Simulation summary

Formula & Symmetry & Case & Method & Remark & Result & observed \\
\hline
HfCoNiSi₂ & I4̄m2 & (100) face, thickness t = 7.4 Å & SevenNet-l3i5 (machine-learned potential) & doubtful: the cells may differ in a second way, such as a distortion that only some of them made, so their differences needn't come from the stated change & surface energy 1.87 J/m2 & - \\
rock-salt CaS & - & (001) face, thickness t = 14.1 Å & HSE06 & - & ionization energy 5.44 eV & - \\
ordered Hf₀.₅Ti₀.₅Si₂ & Amm2 & Zr(Hf), 1/9 substitution & r2SCAN & - & substitution energy -0.27 eV & - \\
CaBi₂ & Cmcm & - & r2SCAN & - & lattice constant a 4.778 Å; lattice constant b 17.34 Å; lattice constant c 4.530 Å; density 8.108 g/cm³; mean distance to the nearest neighbour 3.272 Å; shortest distance between two atoms 3.155 Å & a = 4.721, c = 4.619 Å (ZrSi2-type orthorhombic, 273 K, Cmcm setting, powder X-ray diffraction, on the paper's own axes) \\
YAlO₃ & R3̄c & (112̄0) face, thickness t = 10.6 Å & RPBE & doubtful: it includes the strain energy of another functional's geometry & surface energy 0.98 J/m2 & - \\
InP & - & (110) slab, thickness of about 8 Å, with substitution of the outermost P by N & PBE+D4 & - & calculated band gap 0.21 eV & - \\
Ti₅CN₄ & R3̄m & O(N) (site 2 of 2), 25% O doping & r2SCAN & - & density of states within about 0.4 eV of the Fermi level 0.441 states/eV per atom & - \\
CsVAs₂Te₇ & C2 & (100) face, thickness t = 5.3 Å & PBE & - & electron affinity 4.44 eV & - \\
ordered AlSe₀.₈₇₅S₀.₁₂₅ & Cm & Si(Al) (site 8 of 8), 1/16 substitution & PBE+D3(BJ) & - & lattice constant a 32.96 Å; lattice constant b 3.693 Å; lattice constant c 6.393 Å; mean distance from the doped site to its 4 nearest neighbours 2.416 Å; change in volume per atom -1.231 % & - \\
AlGa₅As₆ & Cm & (010) face, thickness t = 18.3 Å & HSE06@PBE & - & calculated smallest direct gap 1.424 eV & - \\
YSc₂AlN₄ & P2/m & - & GW (G₀W₀@PBEsol) & - & calculated band gap 1.05 eV & - \\
ordered Hg₀.₂Zn₀.₈S & R3m & (112̄0) face, thickness t = 3.8 Å & PBEsol+D3(BJ) & doubtful: it includes the strain energy of another functional's geometry & surface energy 0.67 J/m2 & - \\